First-principles data

At the HSE06 hybrid DFT level, the (001) surface of monoclinic TiTa2Nb6 (#12) (film 20.1 angstroms in thickness) shows a theoretical energy band gap of 0.00 eV.
At the r2SCAN+SOC level, the (10-10) surface of Mg3PtAl3Ge2 (P-62m) (17.5 Å film) shows a theoretical energy band gap of 0.00 eV.
According to GAM, Cu-site Li (site 1 of 2) in orthorhombic Sr2Cu3O5 (#65) (substitution level 1/12) (remark: doubtful: it includes the strain energy of another functional's geometry) has a substitutional energy of -1.79 eV.
According to HISS, the (110) surface of AgCuAu2Sn2 (Cmme) (8.0 Å film) (remark: doubtful: it includes the strain energy of another functional's geometry) has a surface energy per unit area of 0.63 J/m2.
According to AM05, the neutral Ta vacancy in orthorhombic TaCoSi (#62) (24 atoms per supercell) has a density of states within about 0.4 eV of the Fermi energy of 0.637 states/eV per atom.
At the MS0 level, P substituting for Se in a sheet of Hf2S3Se (1 in 6) (remark: doubtful) shows a WF of 6.53 eV.
At the r2SCAN meta-GGA level, a neutral Zn vacancy (site 3 of 5) in Mg3Zn5S5Te3 (P3m1) (48-atom cell) shows a mean radial shift ⟨Δr⟩ of the defect's first neighbours (negative if inward) of 0.203 angstrom and a maximum host-atom displacement of 0.308 angstrom.
According to vdW-DF3-opt2, cubic La4Rh3 (#220) (remark: doubtful: the average over energy may be far from the value at the Fermi level itself, and can even change the other way) has a density of states within about 0.4 eV of the Fermi energy of 0.584 states/eV per atom.
According to DFT (PBEsol), Sr-site La (next to 6 Ba and 8 Sr) in tetragonal Ba3Sr4 (#139) (substitution level 1/20) has a density of states within about 0.4 eV of the Fermi energy of 1.410 states/eV per atom.
According to HSE06 hybrid DFT, the (110) surface of MgNi2Al (Fm-3m) (4.1 Å film) has a theoretical energy band gap of 0.00 eV.
According to DFT-LDA, the (101) surface of tetragonal LaYAu4 (#123) (film 10.4 angstroms in thickness) has a density of states within about 0.2 eV of the Fermi energy of 0.513 states/eV per atom.
At the DFT (PBEsol) level, orthorhombic LaPt2Au2 (#71) shows a compression modulus of 141 GPa.
At the MACE-MPA-0 (machine-learned potential) level, orthorhombic Ag3In (#59) shows a cell volume per atom of 18.9 Å3/atom. Experimentally, Ag3In (Pm-3m) has a volume of 17.79 Å³/atom (diffraction).
According to DFT-LDA, the (11-20) surface of rhombohedral Cd3HgS2Se2 (#160) (film 10.5 angstroms in thickness) has a theoretical Eg^dir of 0.953 eV.
According to PBEsol+D3(BJ), the (110) surface of LiHTe (Pmc21) (7.4 Å film) has an E_vac − E_CBM of 2.48 eV.
According to r2SCAN meta-GGA, the (0001) surface of rhombohedral Sc4Ir3 (#166) (film 21.9 angstroms in thickness) has a surface energy per unit area of 1.14 J/m2.
At the HSE06 hybrid DFT level, orthorhombic HfTa2TiSi2 (#26) shows a compression modulus of 188 GPa.
According to HSE12s, the (110) surface of tetragonal Sc2HfGa (#123) (film 4.5 angstroms in thickness) has a WF of 3.65 eV.
According to r2SCAN meta-GGA, As-site Ge (site 1 of 2) in tetragonal In2Al3PAs4 (#119) (substitution level 1/12) has a substitutional energy of 1.80 eV.
According to PET-OMat-S (machine-learned potential), orthorhombic LaCrB4 (#65) has an enthalpy of formation of -0.46 eV atom⁻¹.
At the r2SCAN meta-GGA level, Li substituting for Pd (next to 3 Cd and 6 La) in LaPdCd (P31m) (1 in 9) shows a substitutional energy of 1.89 eV.
At the BEEF-vdW level, Al-site Pb (next to 1 In and 3 Se) in trigonal InGa2AlSe4 (#156) (substitution level 1/6) (remark: doubtful: it includes the strain energy of another functional's geometry) shows a substitutional energy of 1.40 eV.
At the r2SCAN meta-GGA level, P substituting for B in HfCo2B2 (I4/mmm) (1 in 10) shows an a of 3.458 angstrom, a lattice constant c of 8.558 angstrom, an average bond length at the dopant site (5 nearest neighbors) of 2.128 angstrom and a relative variation of the volume per atom of 2.315 %.
According to HSE06 hybrid DFT, the (110) surface of cubic InNiGe (#216) (film 6.3 angstroms in thickness) (remark: doubtful: it includes the strain energy of another functional's geometry) has a surface energy per unit area of 1.02 J/m2.
According to TM, substitutional Ru in tetragonal aluminium (Al) (#139) (3.12% Ru substitution) has a density of states within about 0.4 eV of the Fermi energy of 0.382 states/eV per atom.
According to HLE16, monoclinic WMo3Se4Te4 (#8) has a directionally averaged hole effective mass (harmonic mean) of 1.399 m_0.
At the HSE06 hybrid DFT level, Lu substituting for Y in Y2ScAlO6 (P21/c) (1 in 8) shows an a of 5.275 angstrom, a lattice constant b of 5.533 angstrom, a lattice constant c of 9.242 angstrom, an average bond length at the dopant site (8 nearest neighbors) of 2.416 angstrom and a relative variation of the volume per atom of -0.266 %.
At the BEEF-vdW level, a sheet of monoclinic NiTa2Se6 (#12) (2L) shows a theoretical energy band gap of 0.00 eV.
According to r2SCAN meta-GGA, Ga substituting for Al in AlF3 (Pm-3m) (1 in 16) has a theoretical largest eigenvalue gap in the neighborhood of the Fermi level of 8.276 eV and a theoretical gap between the highest occupied and lowest unoccupied levels of 8.276 eV. When undoped AlF3 (R-3c) is measured, the band gap is 11.0 eV (approximate value).
According to PET-OMAD-S (machine-learned potential), Nb2Ru (P-3m1) has an enthalpy of formation of -0.21 eV atom⁻¹.
At the SOGGA level, the (11-20) surface of hexagonal HNiOCl (#186) (film 8.3 angstroms in thickness) shows a maximum spin magnetic moment on a single atom of 1.543 μ_B.
According to r2SCAN meta-GGA, Fe-site Co in tetragonal FeAl3Si2 (#108) (substitution level 1/4) has an a of 6.002 angstrom, a lattice constant c of 9.507 angstrom, an average bond length at the dopant site (10 nearest neighbors) of 2.476 angstrom and a relative variation of the volume per atom of -0.145 %.